First-principles data

hybrid DFT (HSE06) predicts that LiGaGe-type lithium zinc antimonide has a calculated bandgap energy of 1.03 eV.
hybrid DFT (HSE06) predicts that AuHfNbTi (space group P4mm, No. 99) has a volume per atom of 18.3 Å^3/atom.
rVV10 gives AgCNO (space group Cmcm, No. 63) (+1.6% (010) biaxial strain) (remark: without LO-TO splitting) a highest optical phonon frequency at Γ of 2084 cm-1.
DFT-LDA gives Hf3N4Sc (space group Pm-3m, No. 221) an average DOS within approximately ±0.2 eV of the Fermi level of 0.274 states/eV per atom.
DFT (PBEsol) gives tetragonal SrC2 (space group I4/mmm) (+1.2% biaxial strain in the (110) plane) a calculated E_g^dir of 2.253 eV.
r²SCAN+rVV10 predicts that Ba2Ag5YSe5S (space group Cm) has a volume per atom of 24.9 Å^3/atom.
N12-SX predicts that As2Se3 (space group R-3m) (+3.6% biaxial strain in the (0001) plane) has a calculated E_g^dir of 0.641 eV. Measurements on unstrained As2Se3 (phase not stated) find a smallest direct gap of 2.2 eV (single crystal, optical absorption and photoconduction).
DSH predicts that Mg2O6SbY (space group R-3, No. 148) (in the Mg2BiSbO6 lattice) has a calculated bandgap energy of 6.99 eV.
HISS predicts that Fe3Pt6Sc2Zr (space group C2/m, No. 12) has a volume per atom of 15.7 Å^3/atom.
MACE-MPA-0 (machine-learned potential) predicts that PbTi2 (space group Cmcm, No. 63) has an E_f of -0.04 eV/atom.
DFT (r2SCAN) gives ordered Si0.5Ge0.125Sn0.375 (space group Cm, No. 8) (-3% [100] uniaxial strain, lateral dimensions fixed) (remark: without LO-TO splitting) a highest optical phonon frequency at Γ of 439 cm-1.
EAM (force field) predicts that Fe2Co (space group Fd-3m) has a lowest optical-branch frequency at the BZ center (negative for an imaginary mode) of -68.28 cm-1.
DFT (PBEsol) gives Na3SbS4 (space group P-43m) a volume per atom of 28.5 Å^3/atom. In experiments on Na3SbS4 (P-421c), the volume is 23.39 Å³/atom (diffraction).
DFT (PBEsol) gives Sc2Te3 (space group R-3c) a bulk modulus K of 52 GPa.
CHGNet 0.3.0+D3(BJ) (machine-learned potential) predicts that In6As5N (space group P31m) has a lowest optical-branch frequency at the BZ center (negative for an imaginary mode) of 17.26 cm-1.
DFT (PBEsol) gives ordered Cs1.5K0.5LiP (space group Pm, No. 6) (remark: doubtful) a mean high-frequency relative permittivity of 6.476 and a direction-averaged n(0) of 2.545.
DFT (r2SCAN) predicts that Al7As2Sb5 (space group R3m, No. 160) (-2% axial strain in the [11-20] direction) has a strain energy E_s of 3.253 meV per atom and a uniaxial tensile stress (negative in compression) of -1.911 GPa.
DFT (PBEsol) gives Co2Lu2Mn (space group Immm, No. 71) (in the Y2MnCo2 lattice) a ⟨d_NN⟩ of 2.578 Å and a Lu-site bond length averaged over the 15 nearest neighbours of 3.103 Å.
DFT-LDA gives ReB3 (rhenium triboride) (space group R-3m, No. 166) a volume per atom of 8.9 Å^3/atom.
DFT (r2SCAN) gives double perovskite strontium aluminum tantalate (space group Fm-3m, No. 225) (+2.4% axial strain in the [001] direction) a volume per atom of 11.9 Å^3/atom.
DFT (r2SCAN) gives Al6PSb5 (space group Pmm2, No. 25) a volume per atom of 27.8 Å^3/atom.
G0W0+BSE predicts that CuCNSe (space group R3m) has a BSE refractive index at 589 nm of 2.353.
BEEF-vdW predicts that PtSSe3Ti (space group Pm, No. 6) (+1.5% (100) biaxial strain) has a strain energy E_s of 3.854 meV per atom and a direction-averaged in-plane stress σ_ip (positive for tension) of 1.794 GPa.
DFT (PBEsol) gives ordered Hg0.6Zn0.4Te (space group I-4m2, No. 119) (+1.2% axial strain in the [001] direction) a lowest optical-branch frequency at the BZ center (negative for an imaginary mode) of 19.86 cm-1.
vdW-DF2 predicts that FeGa (space group Cmcm) (remark: not the ground state) has a volume per atom of 14.4 Å^3/atom. In the lab, FeGa (R-3m) shows a volume of 13.33 Å³/atom (diffraction).
DFT-LDA gives LaNaSr2Te4 (space group P2/m, No. 10) a hole effective mass m_h* harmonically averaged over directions of 0.436 mₑ.
DFT (PBEsol) gives ordered In0.5Al0.5N (space group R-3m, No. 166) (+2.4% (0001) biaxial strain) (remark: doubtful) a Tr(κ_L)/3 at 300 K of 7.537 W/m·K, an in-plane (⊥ c) lattice thermal conductivity at 300 K of 6.911 W/m·K, a lattice thermal conductivity parallel to c (300 K) of 8.790 W/m·K and a mean κ_lat of the monoisotopic crystal at T = 300 K of 7.542 W/m·K.
r²SCAN+rVV10 predicts that H4GeNCl3 (space group R3) (at 1 GPa) has a calculated E_g^dir of 1.897 eV.
DFT (r2SCAN) gives CsCl-type CoTi an average DOS within approximately ±0.4 eV of the Fermi level of 0.639 states/eV per atom, a spin polarisation of the electronic states near the Fermi level of 64.41 % and a maximum spin magnetic moment on a single atom of 1.392 μB.
MACE-MPA-0 (machine-learned potential) predicts that Ni2PtZn (space group I-4m2, No. 119) has a bulk modulus K of 185 GPa.
rev-vdW-DF2 predicts that Ba2SiSe4 (space group P21/m) (remark: doubtful: it includes the strain energy of another functional's geometry) has an E_f of -1.48 eV/atom.
hybrid DFT (HSE06) gives BaGaAlSe4 (space group P4/nbm) (+1.5% biaxial strain in the (001) plane, other dimensions held) (remark: without LO-TO splitting) a highest optical phonon frequency at Γ of 401 cm-1.